First-principles data

Compound  Symmetry  Theory  Result  observed
ZrGa3  I4/mmm, tetragonal  anisotropic Eliashberg theory in r²SCAN  Tc (anisotropic Eliashberg, r2SCAN) 0.0 K  -
CuMg2GaSe4  I-42m, tetragonal  Boltzmann equation in r²SCAN  ratio of coherence conductivity κc to total lattice thermal conductivity κL at 300 K (BTE with the r2SCAN functional) 2.07 %; κph anisotropy ratio (max/min, 300 K, r2SCAN-BTE) 1.08; minimum principal component of κph(300 K) from the BTE at the r²SCAN level 5.49 W/mK; average phonon linewidth-to-frequency ratio at 300 K from the Boltzmann transport equation with r2SCAN 1.61 %; average lattice thermal conductivity at 300 K (r2SCAN) 5.77 W/mK  -
CaWO4  I41/a  r2SCAN meta-GGA  κL along a at 300 K (BTE, r2SCAN) 2.93 W/mK; component of the lattice thermal conductivity tensor along b at 300 K (DFT-r2SCAN, BTE) 2.93 W/mK; κL along c at 300 K (r2SCAN-BTE) 2.65 W/mK; mean free path above which phonons carry half of the heat at 300 K (Boltzmann transport, r²SCAN) 11.1 nm; mean κ_lat at 300 K with no phonon–isotope scattering (r2SCAN phonon BTE) 2.85 W/mK; Γ_4ph/Γ_total of heat-carrying phonons at 300 K (r2SCAN, BTE) 5.0 %  thermal conductivity = 4.6 W/(m K) (single crystal)
MgTa2O6 (magnesium tantalate)  P42/mnm, tetragonal  G0W0 with spin-orbit coupling  calculated bandgap energy 4.79 eV  band gap = 4.28 eV (absorption edge in optical transmission)
MgCd2ZnO4  Imma, orthorhombic  r2SCAN meta-GGA  E_form -1.70 eV per atom  -
cobalt blue (CoAl2O4)  -  r²SCAN+U  magnetization M 0.00 μB/atom  -
La5Cu2Au3Al15  I4mm  r2SCAN meta-GGA  E_form -0.64 eV per atom  -
Tm2Fe17C3  R-3m  r2SCAN meta-GGA  average volume per atom 12.3 Å³/atom  -